Simulation summary

ScMn₆Sn₆ in No. 191, treated as non-magnetic / LDA (VWN) / calculated electronic band gap: 0.0 eV
Ag₂S in No. 63 / PBEsol+U (remark: doubtful: it relaxed to a cell whose proportions differ from the given one's by over 8%) / calculated electronic band gap: 1.0 eV; vs experiment: Ag2S (low-temperature monoclinic, P21/c): band gap = 1.0 eV (298 K)
HfWSe₅ in No. 107 / PBEsol / calculated electronic band gap: 0.0 eV
Ti₂CN in No. 166, +4.5% uniaxial strain parallel to [11̄00] / PBE / calculated electronic band gap: 0.0 eV
GaBAsSb in No. 156 / HSE06 / calculated electronic band gap: 0.0 eV
LaY₂LuO₆ in No. 8 / HSE06@PBE / calculated electronic band gap: 5.4 eV
Sr₃Ti₂HfO₉ in No. 123, biaxially strained by +1.5% in the (001) plane / PBE / calculated electronic band gap: 1.7 eV
Cd4STe3 in Pmm2, on the lattice of Hg4STe3 / PBEsol / calculated electronic band gap: 0.4 eV
InGaN2 in R3m / PBE (remark: doubtful: the gap is so narrow that the bands may be crossed or inverted) / calculated electronic band gap: 0.1 eV; vs experiment: In0.5Ga0.5N (alloy, wurtzite, P63mc): band gap = 1.75 eV (film, 295 K, optical absorption)
BaSrCaMgSi₂O₈ in No. 156, -3% uniaxial strain parallel to [0001] / PBE0@PBE / calculated electronic band gap: 7.3 eV
Na₂HCl in No. 166, biaxially strained by +3% in the (0001) plane / GW (G0W0@PBE) / calculated electronic band gap: 6.4 eV
KLaZr₂O₆ in No. 25 / SCAN / calculated electronic band gap: 3.8 eV
KFeSe₂ in No. 15, biaxially strained by +1% in the (001) plane / PBEsol / calculated electronic band gap: 0.3 eV
SnC in No. 187 / HSE06@PBE / calculated electronic band gap: 1.0 eV
Ga₂GeSiO₇ in No. 8 / HSE06@PBE / calculated electronic band gap: 4.9 eV
zincblende SiGe, biaxially strained by -0.75% in the (001) plane / WC / calculated electronic band gap: 0.4 eV; vs experiment: Si0.5Ge0.5 (alloy, amorphous): optical gap = 1.43 eV (film, hydrogenated a-Si,Ge:H, about 50 at.% Ge, magnetron sputtered, Tauc plot)
ThB₁₂ in No. 225 / WC / calculated electronic band gap: 0.0 eV
InGa₃P₄ in No. 160 / LDA / calculated electronic band gap: 0.9 eV
Ge2Si in I-4m2, +2% biaxial strain in the (110) plane, other dimensions held / PBE0@PBE / calculated electronic band gap: 1.5 eV
PbSrRu₂O₆ in No. 225 / PBEsol / calculated electronic band gap: 0.0 eV
ZrSnS₃Se in No. 156, biaxially strained by +1.5% in the (0001) plane / LDA / calculated electronic band gap: 0.5 eV
K₂InGaSe₄ in No. 121, using the Tl₂InGaSe₄ cell parameters / PBEsol / calculated electronic band gap: 2.0 eV
Ge₂ZrTiO₈ in No. 3, biaxially strained by +1.5% in the (001) plane / r2SCAN / calculated electronic band gap: 3.0 eV
In₂AlAs₃ in No. 156 / HSE06@PBE / calculated electronic band gap: 0.9 eV
ScInGa2O6 in P-3m1 / HSE06 / calculated electronic band gap: 3.8 eV
InSbTe3, sheet, +2% uniaxial strain along a shortest lattice vector / PBE / calculated electronic band gap: 0.3 eV
SnGeTe₂ in No. 12, ordered variant in R3̄m / SCAN (remark: doubtful: the gap is so narrow that the bands may be crossed or inverted) / calculated electronic band gap: 0.0 eV
α-TeO₂, -2.4% uniaxial strain parallel to [110] / HSE06@PBE / calculated electronic band gap: 3.9 eV; vs experiment: unstrained TeO2 (P43212): band gap = 3.69 eV (powder, 295 K, diffuse reflectance)
KNbO3 in C2/m / HSE06@PBE / calculated electronic band gap: 5.6 eV
2H-WSe₂, -2.4% uniaxial strain parallel to [0001] / PBE+D3(BJ) / calculated electronic band gap: 0.7 eV; vs experiment: WSe2 (P63/mmc): band gap = 1.2 eV (n-type)
BeHgZnTe₃ in No. 8 / HSE06@PBE / calculated electronic band gap: 1.7 eV
Ba₂HfZrO₆ in No. 123, -2.4% biaxial strain in (110), no Poisson relaxation / PBE / calculated electronic band gap: 3.4 eV